Calculated properties

Task: estimate the r2SCAN+rVV10 result for La$_4$LiTe$_5$ (I4).
Answer: bulk modulus 49 GPa

Q: What does DFT (r2SCAN) give for interstitial H in W2B (P3221)?
A: The binding energy of one added H atom is -0.86 eV, the volume that one added H atom takes up is 2.5 Å³ and the change of the cell's net moment with one H atom added is 0.00 μB.

Task: estimate the DFT (r2SCAN) result for the hydrogen interstitial in AlGa$_2$P$_3$ (P3m1).
Answer: binding energy of one added H atom -2.05 eV, volume that one added H atom takes up 11.1 Å³ and change of the cell's net moment with one H atom added 1 μB

Q: What does r2SCAN+rVV10 give for the (203) surface of Y3InS (Pnma)?
A: The work function is 3.30 eV.

Q: What does DFT (PBEsol) give for KHf2S4 (P21/m)?
A: The density is 5.08 g/cm³, the energy above competing phases is -26 meV/atom and the states at Fermi level is 0.30 per eV per atom.

Task: estimate the DFT (r2SCAN) result for HfPd7 (Fm-3m).
Answer: formation energy -0.44 eV per atom

Task: estimate the DFT (r2SCAN) result for the (10$\bar{1}$7) surface of Y$_4$Ba$_3$O$_9$ (R3).
Answer: surface energy 1.07 J/m²

Q: What does DFT (r2SCAN) give for the (0001) surface of Hf$_2$ScYSrN$_5$ (P6$_3$mc)?
A: The surface energy is 1.24 J/m².

Task: estimate the the study of doping limits (r2SCAN, against HSE06's band edges) result for Ba$_2$O$_3$ (P4/nmm).
Answer: p-type doping limit above the valence-band top -0.13 eV and n-type doping limit below the conduction-band bottom 1.50 eV

Task: estimate the hybrid DFT (HSE06) result for CuAlO2 (P41212).
Answer: volume 11.9 Å³ per atom
Experimentally, CuAlO2 (R-3m) has a volume of 10.04 Å³/atom (diffraction).

Q: What does DFT (r2SCAN) give for Al$_3$Ga$_{11}$Zn$_6$Ge$_6$N$_{26}$ (P3)?
A: The formation energy is -0.58 eV per atom.

Q: What does DFT (r2SCAN) give for V$_2$U$_2$CuKO$_{12}$ (Pc)?
A: The shear modulus is 15 GPa and the Young's modulus is 40 GPa.

Task: estimate the DFT (r2SCAN) result for WTeO$_6$ (R$\bar{3}$).
Answer: calculated band gap 2.44 eV

Task: estimate the SCAN result for Rh$_2$Ag$_2$O$_7$ (Fd$\bar{3}$m).
Answer: net magnetic moment 0.28 μB per atom

Task: estimate the DFT (r2SCAN) result for a neutral oxygen vacancy defect in PaInO$_4$ (C2/c) (O-rich limit).
Answer: formation energy 4.48 eV

Task: estimate the DFT (r2SCAN) result for Nb2CN (I41/amd).
Answer: mean surface energy of the equilibrium shape 1.46 J/m², flatness of the equilibrium shape 1, elongation of the equilibrium shape 1.06, sphericity of the equilibrium shape 0.84 and formation energy of a 5 nm particle -0.759 eV per atom

Q: What does hybrid DFT (HSE06) give for Ba12Sr4Ca7Mo8O45(BO3) (P1) (remark: the magnetic order is undecided)?
A: The largest atomic moment is 0.46 μB and the magnetisation is 0.01 T.

Q: What does DFT (r2SCAN) give for Ni$_2$Y$_3$Si$_3$ (Cmcm)?
A: The net magnetic moment is 0.00 μB per atom.

Task: estimate the HSEsol result for Ga$_4$BeLiSbAs$_4$ (I$\bar{4}$).
Answer: volume 20.8 Å³ per atom

Q: What does hybrid DFT (HSE06) give for TiGe2O6 (P-31m)?
A: The calculated band gap is 3.80 eV.

Task: estimate the DFT (r2SCAN) result for Pt$_2$Bi$_2$O$_7$ pyrochlore.
Answer: volume 12.9 Å³ per atom
Measurements on Pt2Bi2O7 (Fd-3m) find a volume of 12.68 Å³/atom (diffraction).

Q: What does DFT (r2SCAN) give for the (1-10) surface of Gd3CuO6 (P-1)?
A: The surface energy is 1.07 J/m².

Q: What does DFT (r2SCAN) give for CaPoO3 (Pnma)?
A: The formation energy is -2.02 eV per atom.

Task: estimate the hybrid DFT (HSE06) result for AlBe$_2$CuTe$_3$Se (P1).
Answer: volume 23.4 Å³ per atom